Computed values

Ni<sub>6</sub>GaGe (#123) (superlattice with 1/1 periodicity) was studied in GGA-PBE, where its ρ equals 8.930 g/cc, its average nearest-neighbor distance ⟨d<sub>NN</sub>⟩ equals 2.527 Å, its unit-cell parameter a equals 3.582 Å, its c lattice constant equals 7.165 Å, its mean bond length at the Ga site for 12-fold coordination equals 2.539 Å and its mean bond length at the Ge site for 12-fold coordination equals 2.528 Å.
Within GGA-PBEsol, Cd4S2TeSe (P-4m2) (2 + 2 superlattice) is found to have a ρ of 5.362 g/cc, an average nearest-neighbor distance ⟨d<sub>NN</sub>⟩ of 2.591 Å, a unit-cell parameter a of 4.300 Å, a c lattice constant of 24.13 Å, a mean bond length at the Te site for 4-fold coordination of 2.776 Å and a mean bond length at the Se site for 4-fold coordination of 2.633 Å.
Within rVV10, Ge4S2TeSe (Pm) (3 + 3 superlattice) is found to have a ρ of 4.652 g/cc, an average nearest-neighbor distance ⟨d<sub>NN</sub>⟩ of 2.532 Å, a unit-cell parameter a of 4.579 Å, a b-axis lattice constant of 3.918 Å, a c lattice constant of 33.51 Å and a β angle of the conventional unit cell of 90.11 deg.
Ti<sub>2</sub>Zr<sub>2</sub>SiGe (#12) (superlattice with 2/2 periodicity) was studied in GGA-PBEsol, where its ρ equals 5.961 g/cc, its average nearest-neighbor distance ⟨d<sub>NN</sub>⟩ equals 2.634 Å, its unit-cell parameter a equals 9.927 Å, its b-axis lattice constant equals 3.815 Å, its c lattice constant equals 11.15 Å and its β angle of the conventional unit cell equals 90.05 deg.
Within GGA-PBE, ordered Cd<sub>0.5</sub>Hg<sub>0.5</sub>Te (#3) (superlattice with 1/1 periodicity) is found to have a ρ of 7.324 g/cc, an average nearest-neighbor distance ⟨d<sub>NN</sub>⟩ of 2.799 Å, a unit-cell parameter a of 8.005 Å, a b-axis lattice constant of 4.623 Å, a c lattice constant of 10.45 Å and a β angle of the conventional unit cell of 90.22 deg.
MnCrN<sub>2</sub>F<sub>2</sub> (#65) (superlattice with 1/1 periodicity) was studied in GGA-PBEsol, where its ρ equals 4.316 g/cc, its average nearest-neighbor distance ⟨d<sub>NN</sub>⟩ equals 1.885 Å, its unit-cell parameter a equals 6.214 Å, its b-axis lattice constant equals 7.562 Å, its c lattice constant equals 2.832 Å and its mean bond length at the Cr site for 6-fold coordination equals 1.907 Å.
H2Cd2O2BrCl (P3m1) (1 + 1 superlattice) was studied in GGA-PBEsol, where its ρ equals 5.049 g/cc, its average nearest-neighbor distance ⟨d<sub>NN</sub>⟩ equals 1.739 Å, its unit-cell parameter a equals 3.697 Å, its c lattice constant equals 10.40 Å, its mean bond length at the Cl site for 6-fold coordination equals 2.693 Å and its mean bond length at the Br site for 6-fold coordination equals 2.787 Å.
Within GGA-PBEsol, BaAgBi (P63/mmc) is found to have a ρ of 7.864 g/cc, an average nearest-neighbor distance ⟨d<sub>NN</sub>⟩ of 3.110 Å, a unit-cell parameter a of 4.921 Å, a c lattice constant of 9.147 Å and a mean bond length at the Bi site for 3-fold coordination of 2.841 Å. Measurements on it find a = 4.949, c = 9.132 Å (powder XRD).
ordered Zr<sub>0.5</sub>Ti<sub>0.5</sub>N (#129) (superlattice with 2/2 periodicity) was studied in GGA-PBE, where its ρ equals 6.306 g/cc, its average nearest-neighbor distance ⟨d<sub>NN</sub>⟩ equals 2.128 Å, its unit-cell parameter a equals 3.155 Å, its c lattice constant equals 8.839 Å, its mean bond length at the Zr site for 6-fold coordination equals 2.247 Å and its mean bond length at the Ti site for 6-fold coordination equals 2.201 Å.
Within GGA-PBE, ScNb (#187) (superlattice with 1/1 periodicity) is found to have a ρ of 5.564 g/cc, an average nearest-neighbor distance ⟨d<sub>NN</sub>⟩ of 3.066 Å, a unit-cell parameter a of 3.066 Å, a c lattice constant of 5.053 Å, a mean bond length at the Sc site for 12-fold coordination of 3.076 Å and a mean bond length at the Nb site for 12-fold coordination of 3.076 Å.
ordered MnAs<sub>0.5</sub>P<sub>0.5</sub> (#26) (superlattice with 1/1 periodicity) was studied in GGA-PBEsol, where its ρ equals 7.123 g/cc, its average nearest-neighbor distance ⟨d<sub>NN</sub>⟩ equals 2.280 Å, its unit-cell parameter a equals 3.238 Å, its b-axis lattice constant equals 5.896 Å, its c lattice constant equals 5.269 Å and its mean bond length at the P site for 8-fold coordination equals 2.458 Å.
Within GGA-PBE, Cd<sub>3</sub>ZnS<sub>2</sub>TeSe (#6) (superlattice with 1/1 periodicity) is found to have a ρ of 5.032 g/cc, an average nearest-neighbor distance ⟨d<sub>NN</sub>⟩ of 2.549 Å, a unit-cell parameter a of 7.077 Å, a b-axis lattice constant of 4.260 Å, a c lattice constant of 7.369 Å and a β angle of the conventional unit cell of 90.02 deg.
TiVGe<sub>2</sub>Si<sub>2</sub> (#3) (superlattice with 2/2 periodicity) was studied in GGA-PBE, where its ρ equals 5.750 g/cc, its average nearest-neighbor distance ⟨d<sub>NN</sub>⟩ equals 2.545 Å, its unit-cell parameter a equals 4.821 Å, its b-axis lattice constant equals 8.601 Å, its c lattice constant equals 4.822 Å and its β angle of the conventional unit cell equals 119.9 deg.
Within GGA-PBEsol, BaSrPt2P2 (P-3m1) is found to have a ρ of 8.291 g/cc, an average nearest-neighbor distance ⟨d<sub>NN</sub>⟩ of 2.682 Å, a unit-cell parameter a of 4.099 Å, a c lattice constant of 9.319 Å and a mean bond length at the P site for 3-fold coordination of 2.367 Å.
Hf<sub>2</sub>ZrCBN (#6) (superlattice with 1/1 periodicity) was studied in GGA-PBEsol, where its ρ equals 10.72 g/cc, its average nearest-neighbor distance ⟨d<sub>NN</sub>⟩ equals 2.299 Å, its unit-cell parameter a equals 5.698 Å, its b-axis lattice constant equals 3.277 Å, its c lattice constant equals 8.046 Å and its β angle of the conventional unit cell equals 90.06 deg.
Within GGA-PBEsol, BAlAs<sub>2</sub> (#156) is found to have a ρ of 4.320 g/cc, an average nearest-neighbor distance ⟨d<sub>NN</sub>⟩ of 2.179 Å, a unit-cell parameter a of 3.654 Å, a c lattice constant of 6.237 Å and a mean bond length at the As site for 4-fold coordination of 2.278 Å.
Within GGA-PBEsol, Ag is found to have a ρ of 10.78 g/cc, an average nearest-neighbor distance ⟨d<sub>NN</sub>⟩ of 2.865 Å, a unit-cell parameter a of 4.051 Å and a mean bond length at the Ag site for 12-fold coordination of 2.865 Å. In the lab, it shows a density of 10.5 g/cm³ (cubic close-packed) and a = 4.086 Å (fcc, 298 K).
Mg3In3Ge2 (Pm) was studied in GGA-PBE, where its ρ equals 5.114 g/cc, its average nearest-neighbor distance ⟨d<sub>NN</sub>⟩ equals 2.880 Å, its unit-cell parameter a equals 6.158 Å, its b-axis lattice constant equals 4.209 Å, its c lattice constant equals 7.272 Å and its β angle of the conventional unit cell equals 104.2 deg.
Ga<sub>3</sub>SbPAs (#25) (superlattice with 1/1 periodicity) was studied in GGA-PBEsol, where its ρ equals 5.125 g/cc, its average nearest-neighbor distance ⟨d<sub>NN</sub>⟩ equals 2.456 Å, its unit-cell parameter a equals 4.057 Å, its b-axis lattice constant equals 4.058 Å, its c lattice constant equals 17.19 Å and its mean bond length at the P site for 4-fold coordination equals 2.407 Å.
IrPt (#164) (superlattice with 3/3 periodicity) was studied in GGA-PBEsol, where its ρ equals 22.11 g/cc, its average nearest-neighbor distance ⟨d<sub>NN</sub>⟩ equals 2.709 Å, its unit-cell parameter a equals 2.735 Å, its c lattice constant equals 13.47 Å, its mean bond length at the Pt site for 12-fold coordination equals 2.760 Å and its mean bond length at the Ir site for 12-fold coordination equals 2.720 Å.
Within GGA-PBE, WRu<sub>2</sub>Co (#187) is found to have a ρ of 13.36 g/cc, an average nearest-neighbor distance ⟨d<sub>NN</sub>⟩ of 2.611 Å, a unit-cell parameter a of 2.740 Å, a c lattice constant of 8.505 Å and a mean bond length at the W site for 12-fold coordination of 2.735 Å.
Within GGA-PBEsol, ScInB2N4 (P3m1) (1 + 1 superlattice) is found to have a ρ of 4.829 g/cc, an average nearest-neighbor distance ⟨d<sub>NN</sub>⟩ of 1.698 Å, a unit-cell parameter a of 3.044 Å, a c lattice constant of 10.17 Å, a mean bond length at the Sc site for 4-fold coordination of 2.010 Å and a mean bond length at the In site for 4-fold coordination of 2.071 Å.
Within GGA-PBEsol, Ge<sub>2</sub>SnSiO<sub>8</sub> (#1) (superlattice with 1/1 periodicity) is found to have a ρ of 3.821 g/cc, an average nearest-neighbor distance ⟨d<sub>NN</sub>⟩ of 1.731 Å, a unit-cell parameter a of 4.933 Å, a b-axis lattice constant of 5.012 Å, a c lattice constant of 7.382 Å and a mean bond length at the Si site for 4-fold coordination of 1.643 Å.
Cs<sub>2</sub>SnGeBr<sub>6</sub> (#123) (superlattice with 2/2 periodicity) was studied in r²SCAN (remark: doubtful: differences from other cells or methods may come from unequal k-meshes, smearings or other settings), where its ρ equals 4.183 g/cc, its average nearest-neighbor distance ⟨d<sub>NN</sub>⟩ equals 3.053 Å, its unit-cell parameter a equals 5.714 Å, its c lattice constant equals 22.77 Å, its mean bond length at the Sn site for 6-fold coordination equals 2.887 Å and its mean bond length at the Ge site for 6-fold coordination equals 2.821 Å.
Within GGA-PBEsol, CsRbSe (#129) (superlattice with 3/3 periodicity) is found to have a ρ of 3.676 g/cc, an average nearest-neighbor distance ⟨d<sub>NN</sub>⟩ of 3.511 Å, a unit-cell parameter a of 5.744 Å, a c lattice constant of 24.42 Å, a mean bond length at the Rb site for 4-fold coordination of 3.472 Å and a mean bond length at the Cs site for 4-fold coordination of 3.569 Å.
Within GGA-PBEsol, KLaTiRuO<sub>6</sub> (#99) (superlattice with 1/1 periodicity) is found to have a ρ of 5.948 g/cc, an average nearest-neighbor distance ⟨d<sub>NN</sub>⟩ of 2.067 Å, a unit-cell parameter a of 3.867 Å, a c lattice constant of 7.897 Å, a mean bond length at the Ru site for 6-fold coordination of 1.957 Å and a mean bond length at the Ti site for 6-fold coordination of 1.956 Å.
ordered Al<sub>0.5</sub>Ga<sub>0.5</sub>P (#115) (superlattice with 3/3 periodicity) was studied in GGA-PBEsol, where its ρ equals 3.247 g/cc, its average nearest-neighbor distance ⟨d<sub>NN</sub>⟩ equals 2.361 Å, its unit-cell parameter a equals 3.859 Å, its c lattice constant equals 16.34 Å, its mean bond length at the Al site for 4-fold coordination equals 2.365 Å and its mean bond length at the Ga site for 4-fold coordination equals 2.358 Å.
face-centered cubic La was studied in GGA-PBEsol, where its ρ equals 6.761 g/cc, its average nearest-neighbor distance ⟨d<sub>NN</sub>⟩ equals 3.640 Å, its unit-cell parameter a equals 5.148 Å and its mean bond length at the La site for 12-fold coordination equals 3.640 Å. Experimentally, it has a density of 6.17 g/cm³ (β (cubic)) and a = 5.305 Å (cubic).
PbGeSn<sub>2</sub>S<sub>2</sub>Se<sub>2</sub> (#123) (superlattice with 1/1 periodicity) was studied in DFT-LDA, where its ρ equals 6.466 g/cc, its average nearest-neighbor distance ⟨d<sub>NN</sub>⟩ equals 2.781 Å, its unit-cell parameter a equals 4.070 Å, its c lattice constant equals 11.46 Å, its mean bond length at the Pb site for 6-fold coordination equals 2.925 Å and its mean bond length at the Ge site for 6-fold coordination equals 2.822 Å.
ordered Mg<sub>2</sub>Si<sub>0.5</sub>Ge<sub>0.5</sub> (#129) (superlattice with 2/2 periodicity) was studied in r²SCAN, where its ρ equals 2.578 g/cc, its average nearest-neighbor distance ⟨d<sub>NN</sub>⟩ equals 2.744 Å, its unit-cell parameter a equals 4.485 Å, its c lattice constant equals 12.68 Å, its mean bond length at the Ge site for 8-fold coordination equals 2.749 Å and its mean bond length at the Si site for 8-fold coordination equals 2.743 Å.
AgAlSeS (#24) (superlattice with 1/1 periodicity) was studied in GGA-PBEsol, where its ρ equals 4.584 g/cc, its average nearest-neighbor distance ⟨d<sub>NN</sub>⟩ equals 2.361 Å, its unit-cell parameter a equals 5.683 Å, its b-axis lattice constant equals 5.841 Å, its c lattice constant equals 10.73 Å and its mean bond length at the S site for 4-fold coordination equals 2.390 Å.
Within GGA-PBEsol, Hf4CN (I-4m2) is found to have a ρ of 13.08 g/cc, an average nearest-neighbor distance ⟨d<sub>NN</sub>⟩ of 2.218 Å, a unit-cell parameter a of 4.473 Å, a c lattice constant of 9.389 Å and a mean bond length at the Hf site for 3-fold coordination of 2.233 Å.